First-principles data

double perovskite strontium yttrium tantalate, at 8 GPa
functional: mBEEF
calculated band gap: 4.5 eV
lab value: Sr2YTaO6 (P21/c) at ambient pressure: optical gap 4.7 eV (at room temperature, from the onset of optical absorption)

Ir2 Pt3 [#166]
functional: PET-OMat-S (machine-learned potential)
shear modulus (Hill average): 91.14 GPa
Young's modulus (Hill average): 245.5 GPa
elastic constant C11: 431.2 GPa
elastic constant C12: 208.3 GPa
elastic constant C13: 178.3 GPa
elastic constant C33: 414.5 GPa

Cr2 Mg1 O6 Ta1 [#146]
functional: RPA@r2SCAN
formation energy: -2.5 eV per atom

Ba1 O9 Sr2 Ti3 [#123]
functional: PBEsol
volume: 12 Å³ per atom

H1 Rh1 S2 [#31], -1.6% biaxial strain in the (010) plane
functional: HSE06+D3
longest distance from Rh to its first shell of neighbours: 2.361 Å
strain normal to the (010) plane: 1.972 %

Al3 Cu2 Ni1 [#123], on the lattice of Ru2NiAl3
functional: LDA
calculated band gap: 0.0 eV

Ni3 Si4 [#12]
functional: LDA
density of states within about 0.2 eV of the Fermi level: 0.332 states/eV per atom

Pt3In2 [P63/mmc], +1.8% shear strain between [0001] and [11-20]
functional: r2SCAN
density of states within about 0.4 eV of the Fermi level: 0.209 states/eV per atom
energy relative to the unstrained cell: 0.821 meV/atom
shear stress: 0.777 GPa

La2 Pt1 Sb2 [#194]
functional: SevenNet-l3i5 (machine-learned potential)
shear modulus (Hill average): 21.71 GPa
Young's modulus (Hill average): 58.67 GPa
elastic constant C11: 115.1 GPa
elastic constant C12: 81.09 GPa
elastic constant C13: 47.33 GPa
elastic constant C33: 64.27 GPa

Li1 Pd2 Pt1 [#123]
functional: HSE06
calculated band gap: 0.0 eV

Ta8Sn [I4/mmm]
functional: PET-OMat-S (machine-learned potential)
lowest optical phonon at the zone centre (negative if imaginary): 60.49 cm⁻¹

Co1 Ni2 Pt3 Si3 [#44], +0.5% uniaxial strain along [001]
functional: HISS
density of states within about 0.2 eV of the Fermi level: 0.361 states/eV per atom

Y2AuPd3 [P4mm], +0.5% uniaxial strain along [100]
functional: r2SCAN+SOC
calculated band gap: 0.0 eV

Au4 Cu3 Pt1 [#47]
functional: PET-OMat-S (machine-learned potential)
formation energy: 0.0 eV per atom

Ag1 In2 Mn1 Te4 [#121], +1.5% biaxial strain in the (001) plane
functional: PBEsol
strain normal to the (001) plane: -2.329 %

Bi2 O5 [#15]
functional: PBEsol
formation energy: -0.7 eV per atom

Fe2Co2Pd3 [R3m], +2.4% biaxial strain in the (0001) plane
functional: PBEsol
volume: 13 Å³ per atom

Li2CrBr4 [C2/m], +1.6% biaxial strain in the (010) plane
functional: r2SCAN
magnetic moment: 0.0 μB per atom

As1 B3 P3 Sb1 [#8], on the lattice of AlB3P3As
functional: HSE06
calculated band gap: 0.0 eV

WSSe [P3m1], P3m1 order with 33% unlike pairs
functional: RPA@r2SCAN
formation energy: -0.8 eV per atom

C3H9ClSi [#11], +1.8% shear strain between [001] and [010]
functional: MGGAC
remark: doubtful
hole mass (harmonic mean over directions): 2.251 m_e

Al1 Hf2 Zn1 [#123]
functional: SOGGA
volume: 18 Å³ per atom

Bi2 Sb2 Se3 Te3 [#10]
functional: rVV10
remark: without LO-TO splitting
highest zone-center phonon: 163 cm⁻¹

Hf1 S6 Ta1 V1 [#146]
functional: v2-sregTM
density of states within about 0.2 eV of the Fermi level: 0.442 states/eV per atom
spin polarisation near the Fermi level: 91.54 %
largest spin moment on one atom: 1.568 μB